Within DFT-PBEsol, In₂Ga₂P₃Sb [Cmm2] (Ima2 atomic arrangement) is found to have a cell volume per atom of 24.7 Å³/atom.
Within PBE+D3(BJ), GaB₃P₄ [P4̄3m] is found to have a formation energy per atom of -0.21 eV atom⁻¹.
the indium scandium oxide InScO₃ [P6₃/mmc] was studied in DFT-HSE06, where its calculated bandgap equals 3.95 eV.
Within DFT-PBE, Ca3MnReSe7 [I4mm] is found to have a magnetic moment of 0.36 μB per atom.
magnesium antimonide [P3̄m1] ((112̄0) plane strained biaxially by -0.5%) was studied in DFT-PBEsol, where its lowest Γ-point phonon frequency excluding acoustic modes (imaginary reported as negative) equals 75.58 cm^-1.
Within rSCAN, the scandium bismuth aluminum oxide ScBiAl₂O₆ [P3̄m1] is found to have a m_h* (harmonic average over directions) of 1.326 m_0.
Within DFT-PBEsol, ordered InTe₀.₅S₀.₅ [Fmmm] ((001) plane strained biaxially by -1.6%) is found to have a cell volume per atom of 27.2 Å³/atom.
thallium indium disulfide-III was studied in DFT-PBEsol, where its G_VRH equals 25.16 GPa, its modulus of elasticity (Hill average) equals 65.36 GPa, its C11 equals 89.24 GPa, its C12 equals 39.57 GPa, its C13 equals 36.01 GPa and its C33 equals 85.48 GPa.
KPbCl3 [Pm-3m] was studied in DFT-PBE, where its bulk modulus K equals 22 GPa.
Within DFT-PBEsol, intermetallic HfMn [Pm3̄m] is found to have a D(E) averaged from about 0.2 eV below to about 0.2 eV above E_F of 1.174 states/eV per atom, a Fermi-surface average of v_F of 3.639 10⁵ m/s, a spin polarization near the Fermi level of -68.11 %, a G_VRH of 70.42 GPa, a modulus of elasticity (Hill average) of 185.6 GPa and a C11 of 296.9 GPa.
YAl3N4 [P-43m] was studied in DFT-r2SCAN, where its CBM effective mass equals 0.27 m_0.
K₂BiSbO₆ [Fm3̄m] (pressurized to 9 GPa) was studied in DFT-PBE, where its unit cell dimension a equals 8.119 Å, its D_calc equals 6.268 g/cm³, its average nearest-neighbor distance equals 2.165 Å and its avg. NN distance at the Bi site (6 neighbors) equals 2.084 Å.
Within PET-OMat-S (machine-learned potential), Ni3Ag3In2 [R3m] (at 20 GPa) is found to have a cell volume per atom of 14.0 Å³/atom.
hafnium nitride [P6₃mc] was studied in TPSS, where its cell volume per atom equals 14.7 Å³/atom. As measured, HfN (Fm-3m) has a volume of 11.53 Å³/atom (diffraction).
iridium [P6₃/mmc] was studied in DFT-PBEsol, where its D(E) averaged from about 0.2 eV below to about 0.2 eV above E_F equals 1.009 states/eV per atom and its Fermi-surface average of v_F equals 5.662 10⁵ m/s.
α-hafnium ((101̄0) plane strained biaxially by +0.75%) was studied in DFT-PBE, where its lowest Γ-point phonon frequency excluding acoustic modes (imaginary reported as negative) equals 84.99 cm^-1.
Ge₂As₂Te₅ [P3̄m1] ((0001) plane strained biaxially by -3%) was studied in DFT (LDA), where its cell volume per atom equals 25.3 Å³/atom.
Pt₅PdGe₂Si [Amm2] (pressurized to 6 GPa) was studied in DFT-r2SCAN, where its cell volume per atom equals 14.7 Å³/atom.
Within rigid-ion Morse (force field), 2H-copper aluminum oxide is found to have a cell volume per atom of 9.8 Å³/atom. When it is measured, the volume is 9.99 Å³/atom (diffraction).
intermetallic ScZrPd₄ [F4̄3m] was studied in PET-OMat-S (machine-learned potential), where its lowest Γ-point phonon frequency excluding acoustic modes (imaginary reported as negative) equals -65.18 cm^-1.
ordered In₀.₂₅Al₀.₇₅N [P3m1] was studied in DFT-PBEsol, where its cell volume per atom equals 11.6 Å³/atom.
Within r2SCAN+D3(BJ), ZrMoS4 [Cm] (on the lattice of TiMoS4) is found to have an average nearest-neighbor distance of 2.422 Å and an avg. NN distance at the Zr site (6 neighbors) of 2.511 Å.
Within WC, antimony trifluoride [Fm3̄m] is found to have a cell volume per atom of 11.1 Å³/atom. As measured, SbF3 (Ama2) has a volume of 16.76 Å³/atom (diffraction).
the lead tin titanium oxide Pb₃SnTi₂O₉ [Cmmm] was studied in AM05 (remark: doubtful), where its CBM effective mass equals 1.19 m_0.